DFT results

[SevenNet-l3i5 (machine-learned potential)] cubic spinel zinc indate: shear modulus (VRH average) = 57.01 GPa, Young's modulus E in the Hill approximation = 150.7 GPa, C11 = 200.7 GPa, C12 = 111.0 GPa, C44 = 66.95 GPa, ν (Hill average) = 0.322
[PBEsol] tetragonal BaAl2HfO6 (barium aluminum hafnium oxide) [P4/mmm, tetragonal]: calculated band gap = 2.04 eV
[PBE+D3(BJ)] hexagonal AsBInN [P-6m2, hexagonal]: me* = 0.18 mₑ
[PET-OMat-S (machine-learned potential)] trigonal intermetallic Ti2MoCu3 [P3m1, trigonal]: mean atomic volume = 14.3 Å3/atom
[rigid-ion Morse (force field)] monoclinic Ge2O8SiSn [C2/m, monoclinic], -1.5% biaxial strain in the (001) plane: mean atomic volume = 9.6 Å3/atom
[PBE] zinc-blende aluminium antimonide, +2% biaxial strain in the (111) plane: directionally averaged hole effective mass (harmonic mean) = 0.153 mₑ, strain energy = 8.017 meV/atom, mean in-plane stress σ∥ (positive = tensile) = 2.065 GPa [observed: unstrained AlSb (F-43m): hole mass 0.39 m_e]
[MACE-MPA-0 (machine-learned potential)] tetragonal intermetallic Fe6PtNi [P4/mmm, tetragonal], -2.25% biaxial strain in the (110) plane: strain energy = 6.008 meV/atom, mean in-plane stress σ∥ (positive = tensile) = -3.012 GPa
[PBE+U] hexagonal intermetallic Gd5CuBi3 [P-62m, hexagonal]: maximum site-projected spin moment = 7.210 μ_B
[MACE-MPA-0 (machine-learned potential)] Bi3AlO6 [R3] (remark: without LO-TO splitting): ω_max(Γ) = 586 1/cm
[MACE-MPA-0 (machine-learned potential)] tetragonal Pb2Se2SnTe [I4/mmm, tetragonal]: E_form = -0.48 eV atom⁻¹
[PBE] orthorhombic Mg3ZnO4 (magnesium zinc oxide) [Cmmm, orthorhombic]: E_form = -2.32 eV atom⁻¹
[SevenNet-l3i5 (machine-learned potential)] orthorhombic HfZr2TiO8 (hafnium zirconium titanium oxide) [Amm2, orthorhombic]: E_form = -3.22 eV atom⁻¹
[PBEsol] cubic perovskite potassium trifluoromanganate [Pm-3m, cubic], +2% biaxial strain in the (001) plane: calculated density = 3.340 g cm⁻³, mean nearest-neighbour (NN) spacing = 2.272 Å, shortest K–neighbor distance in the first coordination shell = 2.968 Å, longest K bond length in the first coordination shell = 3.017 Å, strain perpendicular to the (001) plane = -1.337 % [observed: unstrained KMnF3 (cubic perovskite, Pm-3m): density 3.409 g/cm³ (298 K, X-ray density)]
[PBEsol] monoclinic C5Si3Ta3 [Cm, monoclinic], +3% biaxial strain in the (001) plane: a = 4.671 Å, lattice parameter b = 10.32 Å, c lattice constant = 5.431 Å, calculated density = 9.476 g cm⁻³, mean nearest-neighbour (NN) spacing = 1.942 Å, shortest Si–neighbor distance in the first coordination shell = 1.829 Å
[PBE] rhombohedral intermetallic Mn2Co4InAl [R-3m, rhombohedral]: calculated density = 8.126 g cm⁻³, mean nearest-neighbour (NN) spacing = 2.441 Å, a = 4.118 Å, c lattice constant = 20.35 Å, average of the 14 shortest interatomic distances from the Mn site = 2.697 Å
[Stillinger-Weber (force field)] monoclinic Cd6S5Se [Cm, monoclinic], +3% biaxial strain in the (001) plane: strain energy = 16.48 meV/atom, mean in-plane stress σ∥ (positive = tensile) = 3.369 GPa
[HSE06@PBE] monoclinic In3GaP4 (indium gallium phosphide) [Cm, monoclinic], +1% uniaxial strain along [001]: calculated band gap = 1.25 eV [observed: In0.75Ga0.25P (P63mc): band gap 1.6 eV (nanostructure, 10 K, photoluminescence assigned to band-to-band emission)]
[PBEsol] hexagonal AsNi6P3Sc [P-6m2, hexagonal]: density of states within about 0.4 eV of the Fermi energy = 0.562 states/eV per atom
[LDA] calcite-type nitrate of soda: calculated smallest valence-to-conduction band gap at the same k-point = 3.322 eV
[Tersoff (force field)] monoclinic elemental silicon [C2/m, monoclinic], +1.2% uniaxial strain along [100]: strain energy = 0.987 meV/atom, uniaxial tensile stress (negative in compression) = 1.261 GPa
[r²SCAN] orthorhombic LaNO2Zr [Pmma, orthorhombic], at 2.5 GPa: longest La bond length in the first coordination shell = 2.412 Å, relative change in volume ΔV/V0 = -1.451 %
[PBEsol] InGaAs2 [R-3m]: density of states within about 0.2 eV of the Fermi energy = 0.575 states/eV per atom, mean magnitude of the group velocity on the Fermi surface = 7.615 10⁵ m/s
[PBE] orthorhombic intermetallic Li4BaPrCr8 [Ima2, orthorhombic]: mean atomic volume = 17.3 Å3/atom
[PET-OMat-S+D3(BJ) (machine-learned potential)] trigonal BiCaMg2P [P3m1, trigonal]: E_form = -0.69 eV atom⁻¹
[PBE] trigonal MgCd2ZnO4 (magnesium cadmium zinc oxide) [P3m1, trigonal], -0.5% biaxial strain in the (11-20) plane: a = 3.433 Å, c lattice constant = 11.33 Å, calculated density = 5.407 g cm⁻³, mean nearest-neighbour (NN) spacing = 2.044 Å, shortest Mg–neighbor distance in the first coordination shell = 1.961 Å, longest Mg bond length in the first coordination shell = 2.063 Å
[PBE] Ti2V2Si3Sn [Pm]: E_form = -0.35 eV atom⁻¹
[PBEsol] NaCl-type sodium hydride, -1% biaxial strain in the (001) plane: calculated density = 1.468 g cm⁻³, mean nearest-neighbour (NN) spacing = 2.373 Å, shortest H–neighbor distance in the first coordination shell = 2.373 Å, longest H bond length in the first coordination shell = 2.410 Å, strain perpendicular to the (001) plane = 0.531 % [observed: unstrained NaH (rock-salt, Fm-3m): density 1.36 g/cm³]
[rev-vdW-DF2] orthorhombic F2HP [P212121, orthorhombic], -2% biaxial strain in the (001) plane: mean atomic volume = 12.9 Å3/atom
[GLLB-SC] W2SSe3 [P-3m1]: calculated band gap = 0.96 eV
[PBE] MgSnAs2 [R3m], -3% uniaxial strain along [0001]: a = 4.368 Å, c lattice constant = 20.44 Å, calculated density = 4.319 g cm⁻³, mean nearest-neighbour (NN) spacing = 2.596 Å, shortest Sn–neighbor distance in the first coordination shell = 2.564 Å, longest Sn bond length in the first coordination shell = 2.753 Å
[PBEsol] trigonal HfO9Pb3TiZr [P3m1, trigonal], +2% biaxial strain in the (0001) plane, other dimensions held: calculated band gap = 2.74 eV
[MACE-MPA-0 (machine-learned potential)] Ca3BiTaO7 [I4mm] (remark: doubtful: it includes the strain energy of another functional's geometry): E_form = -2.50 eV atom⁻¹